Simulation summary

trigonal La3AuIn2 [P-3m1]
functional: r2SCAN
B_0: 54 GPa

skutterudite CeFe4P12
functional: DD-r2SCANH with spin-orbit coupling
calculated energy band gap: 0.7 eV
measured: optical gap 0.23 eV (filled skutterudite, optical)

Ca4ZrN3 [P21/m], wavelength: 633, thickness: 10
functional: r2SCAN
reflectance contrast between polarisations at 633 nm: 24 points
volume-normalized absorption cross-section of a small spherical particle in water, averaged over λ = 400–700 nm: 14.5 μm² per μm³
volume-normalized absorption cross-section of a small spherical particle in water, averaged over λ = 700–1350 nm: 21.1 μm² per μm³
avg. imaginary dielectric constant from band-to-band transitions (800–2500 nm): 7.5

Fe4AlSi3 [R-3m]
functional: r2SCAN
modulus of elasticity in shear: 162 GPa
E: 403 GPa

tetragonal Hf2ZrMoO [P4/mmm], (001)-oriented surface
functional: PBEsol
surface formation energy: 1.5 J m⁻²

orthorhombic Ba3PdO4 [Cmcm]
functional: HSE06
calculated min. direct gap: 2.54 eV
calculated fundamental gap including spin–orbit effects: 2.03 eV

trigonal SrGa2TiN4 [P3121], (0001)-oriented surface
functional: r2SCAN
surface formation energy: 1.5 J m⁻²

ZnSc7N8 [Fm-3m]
functional: r2SCAN
formation energy per atom: -1.8 eV per atom

chalcopyrite BeSiAs2, (101)-oriented surface
functional: r2SCAN
surface formation energy: 1.1 J m⁻²

Tl3InSe4 [I-42m], temperature: 600, bands: hse06, carriers: electrons, doping: 19
functional: AMSET without the carriers' screening of phonons (r2SCAN's bands fitted to HSE06's, with spin-orbit coupling)
n-type carrier mobility at 600 K computed with AMSET: 20 cm² V⁻¹ s⁻¹
AMSET-calculated n-type mobility at 600 K along the axis with the second-highest mobility: 18 cm² V⁻¹ s⁻¹
fraction of electron scattering due to polar phonons in the pure crystal at 600 K: 98 %
polar optical phonon scattering rate of electrons in the pure crystal at 600 K: 231.1 per ps
electron mobility at n = 10¹⁹ cm⁻³ and 600 K (AMSET): 20 cm² V⁻¹ s⁻¹
electrical conductivity at an electron concentration of 10¹⁹ cm⁻³ and 600 K (AMSET): 31 S/cm

CsCl-type CoGa
functional: r2SCAN
modulus of elasticity in shear: 93 GPa
E: 238 GPa

rhombohedral Be2GeO4 [R-3], temperature: 300
functional: Boltzmann equation in PET-MAD, on a structure that the potential relaxed and DFT didn't
κ_C/(κ_P + κ_C) at 300 K (phonon BTE, ML potential): 2.00 %
four-phonon scattering rate normalized to the total rate for heat-carrying phonons at 300 K (BTE with MLP force constants): 3.0 %
Λ_50 at 300 K (phonon BTE, MLIP): 241.2 nm
lattice thermal conductivity along the a axis at 300 K from the Boltzmann transport equation with a machine learning interatomic potential: 26.02 W/(m·K)
κ_L along b at 300 K (BTE, MLIP): 26.02 W/(m·K)
c-axis lattice thermal conductivity at 300 K from the Boltzmann transport equation with a machine-learned potential: 39.70 W/(m·K)

rhombohedral CuCmO2 [R-3m], temperature: 300, grain: 50
functional: Boltzmann equation in r2SCAN+U
remark: without scattering by spins
r2SCAN+U BTE lattice thermal conductivity κ_lat at 300 K, averaged over x, y and z: 4.54 W/(m·K)
lowest directional κ_L at 300 K (r2SCAN+U, phonon BTE): 4.50 W/(m·K)
κ_L,max/κ_L,min at 300 K from the r²SCAN+U phonon BTE: 1.02
average κ_lat (r2SCAN+U, 300 K, grain size 50 nm): 3.1 W/(m·K)

monoclinic PdPtP4 [P21/c], (001)-oriented surface
functional: r2SCAN+rVV10
surface formation energy: 1.6 J m⁻²

monoclinic Zn3N2 [C2/m]
functional: HSE06
magnetic moment per atom: 0.0 Bohr magnetons per atom

tetragonal Hf5Si3 [I4/mcm]
functional: r2SCAN
mass per unit volume: 11.15 g/cc
decomposition energy ΔE_d (compound minus competing phases): 87 meV per atom
cohesive energy (E_coh): 6.46 eV per atom
Fermi-level density of states: 0.48 per eV per atom
measured: Hf5Si3 (P63/mcm): density 10.837 g/cm³ (X-ray)

monoclinic FeTaTe3 [P21/m], (100)-oriented surface
functional: r2SCAN+rVV10
surface formation energy: 0.2 J m⁻²

hexagonal TmSiO [P63mc], (10-10)-oriented surface
functional: r2SCAN
surface formation energy: 1.2 J m⁻²

GeTeO5 [P-1]
functional: r2SCAN
modulus of elasticity in shear: 47 GPa
E: 114 GPa

tetragonal Rb2NpO4 [I4/mmm]
functional: r2SCAN+U
mass per unit volume: 6.01 g/cc

orthorhombic Rb2Te5 [P212121]
functional: r2SCAN+rVV10
mass per unit volume: 4.98 g/cc
decomposition energy ΔE_d (compound minus competing phases): 30 meV per atom
cohesive energy (E_coh): 2.64 eV per atom

trigonal Ag2Sn [P-3m1], (10-10)-oriented surface
functional: r2SCAN+rVV10
surface formation energy: 0.7 J m⁻²

B1 AlP
functional: r2SCAN
calculated energy band gap: 0.0 eV
measured: AlP (zincblende, F-43m): band gap 2.45 eV (298 K, indirect)

monoclinic GeO2 [C2/m], temperature: 300
functional: Boltzmann equation in PET-MAD, on a structure that the potential relaxed and DFT didn't
κ_C/(κ_P + κ_C) at 300 K (phonon BTE, ML potential): 1.32 %
four-phonon scattering rate normalized to the total rate for heat-carrying phonons at 300 K (BTE with MLP force constants): 2.2 %
Λ_50 at 300 K (phonon BTE, MLIP): 74.5 nm
lattice thermal conductivity along the a axis at 300 K from the Boltzmann transport equation with a machine learning interatomic potential: 24.63 W/(m·K)
κ_L along b at 300 K (BTE, MLIP): 45.90 W/(m·K)
c-axis lattice thermal conductivity at 300 K from the Boltzmann transport equation with a machine-learned potential: 23.24 W/(m·K)
measured: GeO2 (P42/mnm): thermal conductivity 52.9 W/(m K) (film, 1100 nm, along c, 300 K, time-domain thermoreflectance)

HgCd3Se4 [I-42m]
functional: Boltzmann equation in r2SCAN+rVV10
coherence fraction κ_C/(κ_P + κ_C) at 300 K from r2SCAN BTE calculations: 9.63 %
κ_L,max/κ_L,min at 300 K (r2SCAN, BTE): 1.02
lowest principal lattice thermal conductivity at 300 K from the phonon Boltzmann equation with r2SCAN force constants: 1.07 W/(m·K)
mean relative phonon linewidth at 300 K (dispersion-corrected r2SCAN): 3.3 %
direction-averaged lattice contribution to the thermal conductivity at 300 K from Boltzmann transport theory at the r2SCAN level: 1.08 W/(m·K)

orthorhombic Sr2HfO4 [Pbca]
functional: PBE0
PBE0 band gap: 6.41 eV

orthorhombic YBiO2Se [Cmcm], (130)-oriented surface
functional: r2SCAN
surface formation energy: 0.7 J m⁻²

orthorhombic CdV4O11 [Cmcm]
functional: r2SCAN
formation energy per atom: -2.4 eV per atom

monoclinic TiO2 [C2/m]
functional: r2SCAN
mass per unit volume: 3.53 g/cc
decomposition energy ΔE_d (compound minus competing phases): 31 meV per atom
cohesive energy (E_coh): 6.75 eV per atom
measured: TiO2 (phase not stated): cohesive energy 436 kcal/mol (298 K); TiO2 (rutile, P42/mnm): density 4.25 g/cm³

Zn2P2S [I-4m2]
functional: r2SCANh
high-frequency relative permittivity: 6.58
lowest zone-centre optical mode frequency: 72 1/cm
max. Gamma-point phonon frequency (incl. LO/TO splitting): 519 1/cm

monoclinic La2B8O15 [P2/c]
functional: r2SCAN, of the electrons alone, at long wavelengths
birefringence: 0.008
refraction index: 1.845

rhombohedral Ba7Sn4Sb3O21 [R-3m]
functional: r2SCAN+rVV10
width of the transparency window above the lowest plasmon: 3.28 eV
hyperbolic bandwidth: 0.00 eV
chroma: 20
CIE L*: 18
a* (redness/greenness): 14
color coordinate b*: -14